First-principles data

With r2SCAN+D4, we obtain for GeAs4Se4 (space group P-3m1) a calculated band gap of 0.00 eV.
Calculations on RbReO4 (space group I41/a) with DD-r2SCANH with spin-orbit coupling yield a calculated band gap of 7.86 eV.
With HSE, we obtain for CsGaS2-mC16 (space group C2/c) a calculated least direct gap of 4.44 eV.
Calculations on ScZr3N4 (space group Pm-3m) with r²SCAN yield a shear modulus of 172 GPa and a Young's modulus of 420 GPa.
Calculations on O₁₂Sb₂W₃ (space group #14) with HSE yield a calculated band gap of 4.17 eV.
Calculations on SrNi3Ga2 (space group Cmmm) (spin-orbit: if heavy) with phonons alone in r2SCAN, at 300 K yield a phonon-limited resistivity at 300 K of 22.31 μΩ cm and a mean free path of electrons at 300 K in r2SCAN, with any correction for spin-orbit coupling of 5.8 nm.
Calculations on double perovskite CrMn₂O₆Sb with r²SCAN yield a shear modulus of 92 GPa and a Young's modulus of 238 GPa.
Calculations on La₃N₆Ta₂ (space group #139) with the bands' velocities (r2SCAN, with PBEsol's spin-orbit correction) yield a plasma energy in r2SCAN, with any correction for spin-orbit coupling of 2.71 eV.
Experimentally, Co10Mo2Y (alloy, I4/mmm) has a saturation moment per atom of 0.6538 μB (4.2 K, free-powder magnetization extrapolated to zero field). Calculations on Co₁₀Mo₂Y (space group #71) with r²SCAN yield a magnetic moment of 1.21 μB/atom.
With AMSET without the carriers' screening of phonons (r2SCAN's bands fitted to HSE06's, with spin-orbit coupling), we obtain for Ba2ZnN2 (space group I4/mmm) a mobility of electrons at 600 K by AMSET of 6 cm²/(V s), a peak power factor with electrons at 600 K by AMSET of 6.9 μW/(cm K²), a Seebeck coefficient with 10¹⁹ electrons per cm³ at 600 K by AMSET of -410 μV/K, a peak figure of merit with electrons at 600 K for an assumed lattice of 0.29, a mobility of electrons at 600 K by AMSET along the second-best axis of 4 cm²/(V s) and a rate at which polar phonons scatter electrons in the pure crystal at 600 K of 393.5 per ps.
Calculations on BO₄V (space group #82) with r²SCAN yield a density of 2.48 g/cm³, an energy above competing phases of 17 meV/atom and a cohesive energy of 6.19 eV/atom.
Calculations on GeSbZr (space group #129) with r²SCAN yield a formation energy of -0.65 eV/atom.
When BiO6VZn2 (P-1) is measured, the band gap is 2.4 eV (powder, diffuse reflectance). Calculations on BiO₆VZn₂ (space group #2) with HSE yield a calculated least direct gap of 3.99 eV.
With derived from displacements and Berry phases for the dielectric response (r2SCAN+U), we obtain for pyroxene CaCoGe₂O₆ a lowest polar vibration of 123 cm⁻¹.
Measurements on NaSi (C2/c) find a bulk modulus of 24 GPa (powder, Murnaghan equation of state). Calculations on NaSi (space group #15) with r²SCAN yield a bulk modulus of 21 GPa.
Calculations on BiNa₅O₅ (space group #12) (temperature: 300) with Boltzmann equation in the hybrid HSE06 yield a mean lattice thermal conductivity at 300 K by the Boltzmann equation in HSE06 of 4.41 W/(m K), a lattice thermal conductivity in its worst direction at 300 K by the Boltzmann equation in HSE06 of 3.11 W/(m K), a ratio of the best direction's lattice thermal conductivity to the worst's at 300 K by the Boltzmann equation in HSE06 of 1.95, a mean width of the phonons, as a share of their frequency, at 300 K by the Boltzmann equation in HSE06 of 2.64 % and a share of the lattice thermal conductivity that is tunnelling between modes at 300 K by the Boltzmann equation in HSE06 of 8.24 %.
Calculations on the (10-10) surface of SmAg2Zn3 (space group P6/mmm) with r²SCAN yield a surface energy of 1.14 J/m2.
Calculations on BeHgTe₂ (space group #122) with HSE yield a calculated least direct gap of 1.88 eV, a calculated band gap with spin-orbit coupling of 1.57 eV, a density of 6.91 g/cm³ and an energy above competing phases of 24 meV/atom.
With r2SCAN+rVV10, we obtain for CdInSbTe (space group R3m) a shear modulus of 18 GPa and a Young's modulus of 47 GPa.
With r2SCAN+rVV10, we obtain for a Cd₂HgMgSe₄(101) slab (space group #121) a surface energy of 0.60 J/m2.
Calculations on a BNd₂Pd₄Rh₂(201) slab (space group #123) with r²SCAN yield a work function of 3.81 eV.
With r²SCAN, we obtain for AlTaZn (space group #63) a formation energy of -0.34 eV/atom.
With ensemble Monte Carlo (on r2SCAN's valleys corrected by HSE06, with an input set by hand), we obtain for BaGa₂GeS₆ (space group #1) (bands: hse06, direction: fastest, kelvin: 300, field: 100, length: 50, deformation: 0.5) (remark: with an input chosen by hand) a drift velocity of electrons at 100 kV/cm of 0.35 10⁷ cm/s, a mean energy of electrons at 100 kV/cm of 0.055 eV, a mean velocity of electrons over their first 50 nm at 100 kV/cm of 0.345 10⁷ cm/s and an electron mobility along the field by Monte Carlo of 41 cm²/(V s).
Calculations on InIr₂Sr₂ (space group #15) with Eliashberg theory (on r2SCAN's linear response, with PBEsol's spin-orbit correction) yield a Sommerfeld coefficient γ in r2SCAN, with any correction for spin-orbit coupling of 12.01 mJ/(mol K²), a superconducting temperature by anisotropic Eliashberg theory in r2SCAN, with any correction for spin-orbit coupling of 0.4 K, an electron-phonon coupling λ of 0.43, a London penetration depth without defects in r2SCAN, with any correction for spin-orbit coupling of 113 nm, a product of λ and the phonons' mean square energy in r2SCAN, with any correction for spin-orbit coupling of 57 meV² and a logarithmic mean energy of the phonons that couple in r2SCAN, with any correction for spin-orbit coupling of 9.5 meV.